DFT results

At the DFT-PBEsol level, the Ta-W-Ru-Co compound TaWRu₃Co₃ (space group P4mm) ((001)-plane biaxial strain: -0.75%) shows a volume per atom of 12.7 Å³/atom. According to DFT (LDA), HfZr3O8 (space group C2/m) has a volume per atom of 10.4 Å³/atom. According to DFT-PBEsol, ordered W₀.₅Mo₀.₅Co₃ (space group P6̄m2) has a formation energy from the elements of -0.12 eV atom⁻¹. According to DFT-PBEsol, the ruthenium vanadium niobium oxide RuV₂NbO₈ (space group Cm) has a formation energy from the elements of -2.16 eV atom⁻¹. At the DFT-PBEsol level, ordered Sn₀.₂₅Ge₀.₅Si₀.₂₅O₂ (space group P2/m) ((001)-plane biaxial strain: -0.5%) shows a total (electronic + ionic) dielectric constant of 13.1. At the DFT-PBE level, ordered TiTa₀.₅Nb₁.₅N₃ (space group Cm) ((100)-plane biaxial strain: +1.2%) shows a lattice parameter a of 13.41 Å, a unit-cell edge length b of 3.116 Å, a cell parameter along the c axis of 6.266 Å, a calculated density of 8.325 g/cc, a mean nearest-neighbour distance of 2.150 Å and a shortest Ta–neighbor distance in the first coordination shell of 2.123 Å. According to PET-OMat-S (machine-learned potential), ordered AlP₀.₅Sb₀.₅ (space group R3m) has a volume per atom of 25.3 Å³/atom. At the DFT (r2SCAN) level, HfVSe4 (space group P-3m1) (+2% biaxial strain in the (0001) plane) shows a computed bandgap energy of 0.00 eV. When unstrained SrHfO3 (cubic perovskite, Pm-3m) is measured, the band gap is 6.1 eV. At the DFT-PBEsol level, the strontium hafnium oxide SrHfO₃ (space group Pm3̄m) (same cell size and shape as SrTiO₃) shows a computed bandgap energy of 3.86 eV. According to PET-OMat-S (machine-learned potential), Y₃C₂Br (space group P3̄m1) ((0001)-plane biaxial strain: +1.5%) has a strain-induced change in total energy of 5.353 meV/atom and a mean biaxial stress (tension positive) of 2.867 GPa. According to DFT-PBEsol, the platinum zinc germanide Pt₃Zn₃Ge₂ (space group R3m) has a calculated density of 11.87 g/cc, a mean nearest-neighbour distance of 2.491 Å, a lattice parameter a of 4.164 Å, a cell parameter along the c axis of 25.91 Å and a mean first-shell distance ⟨R⟩ for the Ge site of 2.743 Å. According to PBE0, Al6PAs2Sb3 (space group P3m1) (+2.25% biaxial strain in the (0001) plane, other dimensions held) has a computed bandgap energy of 1.68 eV. According to SevenNet-l3i5 (machine-learned potential), the lithium vanadium niobium oxide Li₂VNbO₆ (space group R3̄) (remark: without LO-TO splitting) has a highest Γ-point phonon frequency of 813 cm⁻¹. According to PET-MAD-S 1.6 (machine-learned potential), In₃Ga₃As₅Sb (space group Cm) has a lowest q = 0 optical phonon frequency ν_opt (minus sign if imaginary) of 40.97 cm⁻¹. At the DFT-PBEsol level, ordered Mg₀.₅Zn₀.₅O (space group Pmn2₁) ((001)-plane biaxial strain: +0.5%) shows a largest O–ligand distance in the first coordination shell of 2.032 Å and a lattice strain Δd/d0 of the (001) planes of -0.760 %. In experiments on unstrained SiO2 (P6222), the volume is 13.23 Å³/atom (diffraction). According to non-SCC DFTB (tight binding), high quartz (SiO₂) ((112̄0)-plane biaxial strain: -0.8%) has a volume per atom of 12.9 Å³/atom. At the MACE-MPA-0+D3(BJ) (machine-learned potential) level, the tin zinc oxide Sn₂ZnO₃ (space group P4/nmm) (remark: without LO-TO splitting) shows a highest Γ-point phonon frequency of 522 cm⁻¹. At the MACE-MPA-0 (machine-learned potential) level, the Pt-Li-In compound Pt₂LiIn (space group P4/mmm) shows a bulk modulus B0 of 125 GPa. According to DFT-PBEsol, SbO₂ (space group P4₂/mnm) has an electronic density of states near the Fermi level (within about 0.2 eV) of 0.321 states/eV per atom and an energy relative to the C2/c phase of 187.5 meV/atom. According to hybrid DFT (HSE06), LaInSc2O6 (space group R3) (on the lattice of LaYSc2O6) has a computed smallest direct gap of 4.573 eV. According to DFT-PBEsol, CuPt-ordered GaP₀.₅As₀.₅ has a conduction-band effective mass of 0.06 m₀. At the HSE03 level, PbZrO₂Se (space group P4/mmm) shows a computed bandgap energy of 1.35 eV. According to DFT-PBEsol, Ge7Si (space group P3m1) (+3% biaxial strain in the (0001) plane) has a volume per atom of 23.6 Å³/atom. According to HSE06@PBE, HfGe3O8 (space group Cmmm) (-2.4% biaxial strain in the (001) plane) has a computed bandgap energy of 4.03 eV.